First-principles data

Crystal & Symmetry & Case & Functional & Remark & Computed bandgap [eV] & lab value \\
\hline
In6P5As & Pm & - & HSE06 & - & 1.30 & - \\
CaTiO$_{3}$ & No. 221 & on the lattice of PbTiO3 & GW (G0W0@PBE) & - & 3.17 & unstrained CaTiO3 (orthorhombic, Pnma): band gap = 3.6 eV \\
WMoSe$_{2}$Te$_{2}$ & No. 6 & +3.6% shear strain between [100] and [010] & PBE & - & 0.00 & - \\
In2NiF4 & I4/mmm & - & HSE06 & not the ground state & 3.26 & - \\
K2TeO3 & P-3 & -1.5% biaxial strain in the (0001) plane & PBEsol & - & 3.43 & - \\
Ge4SSeTe2 & - & sheet, +1% biaxial strain in its plane & PBE & - & 0.64 & - \\
HfTiS$_{4}$ & No. 115 & - & revPBE & - & 0.32 & - \\
ScIn4Al3N8 & Pm & - & HSEsol & - & 2.07 & - \\
TiSi$_{5}$C$_{6}$ & No. 156 & - & rev-vdW-DF2 & - & 0.97 & - \\
Zr3TiO8 & Pmm2 & - & PBE+U+D3(BJ) & - & 3.10 & - \\
Se & P3121 & +1% biaxial strain in the (0001) plane & HSE06 & - & 1.21 & unstrained Se (hexagonal selenium, P3121): band gap = 1.8 eV (quoted experimental value) \\
GeSi4 & Cm & +1% biaxial strain in the (100) plane, other dimensions held & PBE0@PBE & - & 1.67 & Si0.8Ge0.2 (alloy, amorphous): optical gap = 1.62 eV (film, hydrogenated (a-Si1-xGex:H), glow discharge) \\